DFT (r2SCAN) predicts that Mn3Si (P63/mmc) has a theoretical density of 6.36 g/cm³, a decomposition energy (negative if stable) of 76 meV per atom, a cohesive energy (E_coh) of 3.80 eV/atom and a N(E_F) of 0.50 per eV per atom. Experimentally, Mn3Si (cubic, Fm-3m) has a density of 6.6 g/cm³.
DFT (r2SCAN) gives V2Rh5Ge (Pbam) a theoretical density of 10.50 g/cm³, a decomposition energy (negative if stable) of -5 meV per atom, a cohesive energy (E_coh) of 5.54 eV/atom and a N(E_F) of 0.87 per eV per atom.
r²SCAN+rVV10 gives Rb3GeTe3 (C2/c) a shear modulus G of 9 GPa and an elastic modulus (E) of 23 GPa.
r²SCAN+rVV10 predicts that Ac2Ni2Cl (R-3m) has a volume of 25 Å3/atom.
DFT (LDA) predicts that ScPd6Si4 (P-6m2) has a bulk elastic modulus of 196 GPa.
DFT (r2SCAN) predicts that CaBi2S2F4 (110) (I4/mmm) has a surface energy σ of 0.6 J/m^2.
DFT (r2SCAN) gives body-centered cubic W an elongation of the equilibrium crystal habit of 1, a flatness of the equilibrium crystal shape of 1, a mean surface energy of the equilibrium morphology of 3.667 J/m^2, an energy of formation for a particle 5 nanometres in size of 0.452 eV/atom and an ECS sphericity of 0.97. In the lab, it shows a mean surface energy of 2.8 J/m² (bcc).
DFT (r2SCAN) predicts that Ba(O2)2 (10-1) (P-1) has an ionization potential (IP) of 4.4 eV.
GW (G₀W₀@r²SCAN) predicts that wurtz-stannite Li2CdGeS4 (start: r²SCAN) has a calculated bandgap energy of 4.2 eV. In experiments on it, the band gap is 3.1 eV (powder, diffuse reflectance).
DFT (r2SCAN) gives Nb4Ru (01-18) (R-3m) a surface energy σ of 2.6 J/m^2.
DD-RSH-CAM with spin-orbit coupling predicts that Pb3(AsO4)2 (R-3m) has a calculated bandgap energy of 4.8 eV.
DFT (r2SCAN) predicts that a neutral Ca vacancy in Ca2Rh2As (Fdd2) (Ca-rich) has a ΔE_f of 2.9 eV.
DFT (r2SCAN) predicts that Zn11Pb (I41/amd) has a formation enthalpy of 0.0 eV/atom.
DFT (r2SCAN) predicts that the (100) surface of SrPtSi3 (I4mm) has a work function φ of 3.9 eV.
DFT (r2SCAN) predicts that the (10-10) surface of SrGe4O9 (P321) (atoms: as cut) has an IE (semilocal DFT) of 7.16 eV and a depth of the conduction band minimum below the vacuum level in semilocal DFT of 3.10 eV.
DFT (r2SCAN) predicts that CaAl2As2 (R-3m) has a volume of 23 Å3/atom.